Computed values

Calculations on spinel Ni2GeO4 (external pressure of 8 GPa) with HSE06 yield a net magnetic moment of 0.57 μB/atom.

With PBEsol, we obtain for In2Ga3P3As2 (R3m) a bulk modulus of 70 GPa.

With r2SCAN, we obtain for Hf2S (P63/mmc) (-0.75% biaxial strain in the (0001) plane) (remark: without LO-TO splitting) a highest zone-center phonon frequency of 319 cm-1.

Calculations on NaLaLi2Cl6 (R3) with PET-OMAD-S (machine-learned potential) yield a formation energy of -1.94 eV/atom.

With rMS-RPBEl, we obtain for TaSn (P213) a density of states within about 0.2 eV of the Fermi level of 0.366 states/eV per atom.

Calculations on CsRbGeF4Br2 (I-4m2) with HSE06 yield a calculated band gap of 5.34 eV.

Calculations on FrCsAgScCl6 (F-43m) with PET-MAD-S 1.6 (machine-learned potential) yield a lowest optical phonon at the zone centre (negative if imaginary) of 47.59 cm⁻¹.

Calculations on skutterudite CoSb3 (external pressure of 1.5 GPa) with AM05 yield a volume of 22.2 Å³/atom. Experiment gives CoSb3 (Im-3) at ambient pressure a volume of 23.69 Å³/atom (diffraction).

Calculations on Pt2AgGa (P4/mmm) with r²SCAN+SOC yield a density of states within about 0.4 eV of the Fermi level of 0.246 states/eV per atom.

Calculations on ZrNi2Si2 (I4/mmm) with HISS yield a volume of 13.3 Å³/atom. As measured, ZrNi2Si2 (I4/mmm) has a volume of 13.61 Å³/atom (diffraction).

With HSEsol+SOC, we obtain for Sn3SSe2Te3 (P3m1) (fixed Pt3SSe2Te3 cell) (remark: doubtful) a density of states within about 0.2 eV of the Fermi level of 0.320 states/eV per atom.

Calculations on Mo2NbIr (P42/mmc) with SevenNet-l3i5 (machine-learned potential) yield a lowest optical phonon at the zone centre (negative if imaginary) of 87.86 cm⁻¹.